Calculated properties

crystal, space group, system, theory, remark, result, measured
wurtzite MgTe, P63mc, +1.5% biaxial strain in the (0001) plane, HSE06@PBE, -, calculated smallest direct gap 2.960 eV, "unstrained MgTe (β, wurtzite, P63mc): band gap = 3.49 eV (direct)"
cubic tantalum(III) nitride, -, -, SCAN, -, bulk modulus 362 GPa, "TaN (P-6m2): bulk modulus = 351 GPa (powder, in situ high-pressure X-ray diffraction)"
lanthanum chromium germanide LaCrGe₃, "P6₃/mmc, no. 194", +3% uniaxial deformation along [112̄0], DFT-PBE, -, mean transverse strain -0.620 %, -
GeBi₃SbTe₇, "P3m1, no. 156", at 2 GPa, rev-vdW-DF2, -, lattice constant a 4.308 Å; lattice constant c 23.41 Å; density 7.570 g/cm³; mean distance to the nearest neighbour 3.037 Å; shortest distance from Sb to its first shell of neighbours 3.003 Å; longest distance from Sb to its first shell of neighbours 3.166 Å, -
titanium molybdenum nitride TiMoN₂, "P3̄m1, no. 164", -, DFT-PBEsol, -, density of states within about 0.2 eV of the Fermi level 0.278 states/eV per atom; mean Fermi velocity 3.607 10⁵ m/s, -
InAlPSb, "Pmm2, no. 25", +1.5% uniaxial deformation along [100], DFT-PBE, -, calculated smallest direct gap 0.419 eV, -
platinum molybdenum sulfide PtMoS₄, "P3̄m1, no. 164", -, optB88-vdW, -, calculated band gap 0.00 eV, -
Ta-Ir-Co compound Ta₂IrCo₅, "Amm2, no. 38", (010)-plane biaxial strain: -1.2%, DFT-PBE, -, density of states within about 0.2 eV of the Fermi level 0.850 states/eV per atom, -
Pb3ZrTi2O9, Pm, "-1.5% uniaxial strain along [010], other dimensions held", DFT-PBEsol, doubtful, electron effective mass 0.98 m_e, -
LaLuO3, P3m1, +1% biaxial strain in the (0001) plane, DFT-r2SCAN, -, "energy relative to the unstrained cell 2.268 meV/atom; mean in-plane stress, positive in tension 2.740 GPa", -
zinc(II) sulfate, "F4̄3m, no. 216", at 4.5 GPa, HSE06@PBE, -, calculated band gap 6.70 eV, -
Zr-Ti-Pd-Sn compound ZrTiPd₂Sn₂, "P4̄m2, no. 115", -, DFT-PBE, doubtful, electron effective mass 0.70 m_e, -